Formula	Space group	Case	Theory	Result	measured
dialuminum triselenide	Cc	-	HISS	calculated Eg (direct) 3.467 eV	band gap 3.1 eV
elemental fluorine	R-3m	external pressure of 1.5 GPa	DFT (r2SCAN)	calculated Eg (direct) 3.140 eV	-
Ga3AlPSb3	Cm	-	sX-LDA	calculated Eg (direct) 0.547 eV	-
KTiF5	Immm	-	hybrid DFT (HSE06)	calculated Eg (direct) 6.359 eV	-
Be2CdZn2S5	R3m	external pressure of 16 GPa	hybrid DFT (HSE06)	calculated Eg (direct) 3.417 eV	-
BaSb2O4	R-3m	-	GW (G0W0@r2SCAN)	calculated Eg (direct) 3.570 eV	-
Ruddlesden-Popper distrontium titanate	I4/mmm	-	vdW-DF-cx	calculated Eg (direct) 2.165 eV	-
Ti2Sn2Te3SSe4	P1	[010]–[001] shear strain: +2.4%	hybrid DFT (HSE06)	calculated Eg (direct) 1.085 eV; energy relative to the unstrained structure 0.568 meV atom⁻¹; tangential stress 0.225 GPa	-